First-principles data

r²SCAN-L run on Ta8Ru3Zn (space group P4/mmm, #123), under 12 GPa finished: electronic density of states near the Fermi level (within about 0.4 eV) = 0.710 states/eV per atom
DFT-PBEsol run on AlGa3AsSb3 (space group P3m1, #156), biaxially strained by +2% in the (0001) plane, cell otherwise fixed finished: electronic density of states near the Fermi level (within about 0.2 eV) = 0.044 states/eV per atom, strain-induced change in total energy = 8.345 meV per atom, mean in-plane normal stress in the tension-positive convention = 2.459 GPa
PBEsol+D3(BJ) run on CSe2 (space group P42/mnm), at 0.5 GPa finished: C11 = 12.60 GPa, C12 = 12.69 GPa, C13 = 10.94 GPa, C33 = 18.14 GPa, C44 = 6.12 GPa
SevenNet-l3i5 (machine-learned potential) run on LiAgPbN2 (space group P-4m2) finished: atomic volume = 15.8 Å^3/atom
DFT-r2SCAN run on GeCO4 (space group I-4, #82) (remark: doubtful: two programs disagree under PBEsol) finished: n at 193 nm = 2.409, 193 nm extinction coefficient = 0.227
DFT-PBEsol run on BeCu2SnTe4 (space group I-4, #82) finished: formation energy per atom = -0.16 eV atom⁻¹
DFT-r2SCAN run on tetrataenite (NiFe), uniaxial strain ε = -1.5% along [100] (remark: not the ground state) finished: magnetization M = 0.08 μ_B/atom; vs measured: unstrained Fe0.5Ni0.5 (alloy, Fm-3m): saturation moment per atom 1.69 μB (experimental value quoted from Swartzendruber et al.)
SevenNet-0 (machine-learned potential) run on CaYPTe (space group R3m, #160) finished: Hill shear modulus = 28.71 GPa, modulus of elasticity (Hill average) = 73.09 GPa, C11 = 92.23 GPa, C12 = 33.36 GPa, C13 = 36.74 GPa, C33 = 85.11 GPa